| compound | space group | system | method | remark | result | measured |
|---|---|---|---|---|---|---|
| MoWTa2N4 | P-6m2 | - | PBE | - | unit-cell parameter a 2.886 Å; unit-cell parameter c 11.70 Å | - |
| SbGaSe2Te | R3m | sheet, 2-layer | revPBE+D3(BJ) | doubtful | density of states within about 0.2 eV of the Fermi energy 0.151 states/eV per atom | - |
| In | R-3m | (10-11) surface, 8.6 Å film | PBE | - | E_surf 0.3 J/m² | In (I4/mmm): mean surface energy 0.63 J/m² (generally measured just below the melting point) |
| AlGa2PSb2 | P3m1 | antimony-site arsenic (next to 1 Al and 3 Ga), 1 in every 8 substituted | r²SCAN | - | unit-cell parameter a 4.165 Å; unit-cell parameter c 10.23 Å; avg. dopant–NN distance (4 neighbors) 2.478 Å; relative change in volume per atom -2.103 % | - |
| Al4InP3As2 | Imm2 | aluminum-site zinc (site 3 of 4), 1 in every 12 substituted | r²SCAN | - | substitution energy E_sub 1.6 eV | - |
| HfO2 | - | (100) film, about 10 Å thick | HSE06@PBE | - | computed bandgap energy 6.0 eV | - |
| ZnTe(110) surface | - | 6.4 Å thick film | r2SCAN+D3(BJ) | - | electron affinity (EA) 3.6 eV | ZnTe (F-43m): electron affinity 3.53 eV |
| Mo2NbCN2(11-20) surface | P3m1 | 5.8 Å thick film | r²SCAN | - | density of states within about 0.2 eV of the Fermi energy 0.579 states/eV per atom | - |
| NbVC2(10-10) surface | R-3m | 4.4 Å thick film | PBE | - | workfunction 4.4 eV | - |
| C15 Laves phase Pd2Ba | Fd-3m | neutral barium-site vacancy, simulation box of 24 atoms | r2SCAN+rVV10 | - | density of states within about 0.4 eV of the Fermi energy 0.305 states/eV per atom | - |
| ZnMgCl4 | P2/m | neutral zinc-site vacancy, simulation box of 24 atoms | PBE+D3(BJ) | - | total spin magnetic moment of the cell 2 μB; largest local magnetic moment (spin contribution) 0.164 μB | - |
| GaAs | - | neutral arsenic-on-gallium antisite defect, supercell size: 32 atoms, chemical potential limit: Ga-rich | PBEsol | - | energy of formation 2.7 eV | - |
| TiHfBN | R3m | boron-site selenium, 25% Se-doped | LDA | - | density of states within about 0.4 eV of the Fermi energy 0.379 states/eV per atom | - |
| CaHF(110) surface | F-43m | 11.5 Å thick film | r²SCAN | - | electron affinity (EA) 0.5 eV | - |
| beta-Si3N4 | - | neutral silicon-site vacancy, supercell size: 28 atoms, chemical potential limit: Si-rich | RPBE | doubtful: it includes the strain energy of another functional's geometry | energy of formation 10.7 eV | - |
| r-BN | R3m | sheet, 1 layer | rVV10 | - | ionization potential (IP) 5.8 eV | - |
| Ru2TaTi | Fm-3m | neutral ruthenium-site vacancy, vs. pure elements, 32 atoms/cell | PBE | - | energy of formation 1.5 eV | - |
| Hg2SeTe(11-20) surface | R3m | 4.6 Å thick film | HSE03 | - | electron affinity (EA) 3.8 eV | - |
| half-Heusler SnAuY(110) surface | - | 4.7 Å thick film | PBEsol | - | E_surf 1.3 J/m² | - |
| MoP2(010) surface | Cmc2_1 | 22.3 Å thick film | vdW-DF2 | - | density of states within about 0.2 eV of the Fermi energy 0.222 states/eV per atom | - |
| MoSiC2 | R3m | - | r²SCAN | - | density of states within about 0.4 eV of the Fermi energy 0.440 states/eV per atom | - |
| Al2PAs(11-20) surface | R3m | 6.0 Å thick film | PBE+D3(BJ) | - | computed bandgap energy 0.3 eV | - |
| Rh2O3(II)-type In2O3(010) surface | - | 8.3 Å thick film | BLYP | - | computed direct band gap 0.377 eV | bulk In2O3 (Ia-3): band gap 2.6 eV |
| AlScIn2O6 | Cm | - | PW91 | - | computed bandgap energy 2.0 eV | - |